Compound & Symmetry & Case & experimental value & Theory & Result \\
\hline
Ni$_{4}$Cu$_{2}$Be$_{3}$Si$_{3}$ & I4/mmm & - & - & DFT-r2SCAN & magnetic moment 0.00 μ_B/atom \\
Ba$_{2}$Y(CO$_{3}$)$_{2}$F$_{3}$ & Pbcn & - & - & DFT-HSE06 & calculated E$_{g}$ (direct) 7.37 eV \\
SrLaMgSbO$_{6}$ & Pc & - & - & DFT-r2SCAN & B$_{0}$ 141 GPa \\
Rb$_{2}$Cr$_{2}$O$_{7}$ & C2/c & - & Rb2Cr2O7 (triclinic, P-1): density = 3.125 g/cm³ & DFT-r2SCAN & mass density 3.29 g/cm^3; E$_{compound}$ − E$_{competing}$ phases -30 meV atom⁻¹; cohesion energy 4.61 eV atom⁻¹ \\
Al$_{2}$Mo$_{3}$O$_{12}$ & R$\bar{3}$c & - & - & DD-r²SCANH with spin-orbit coupling & excess of the smallest direct bandgap over the fundamental bandgap at the DD-r2SCANH level 0.05 eV \\
Hg2Cd3TeS4 & I-4m2 & - & - & DFT-HSE06 & calculated E$_{g}$ (direct) 0.67 eV \\
CaBe2Ge2-type PrNi$_{2}$As$_{2}$ (111) & - & without spin polarization & - & DFT-r2SCAN & E$_{surf}$ 1.09 J m⁻² \\
Zn$_{2}$AsCl & I$\bar{4}$2d & - & - & r²SCAN+rVV10 & magnetic moment 0.00 μ_B/atom \\
MnIn$_{14}$GeTe$_{8}$Se$_{16}$ & P1 & - & - & r²SCAN+rVV10 & E$_{form}$ -0.55 eV atom⁻¹ \\
Zr$_{4}$C$_{3}$Te$_{2}$ (0001) & P6$_{3}$/mmc & - & - & DFT-r2SCAN & work function φ 4.55 eV \\
LaCu$_{3}$Al$_{2}$ (201) & Cmmm & - & - & DFT-r2SCAN & work function φ 3.72 eV \\
AgNbO$_{3}$ & C2/m & - & AgNbO3 (Pbcm): volume = 12.15 Å³/atom (292 K, diffraction) & DFT-r2SCAN & atomic volume 14.2 Å^3/atom \\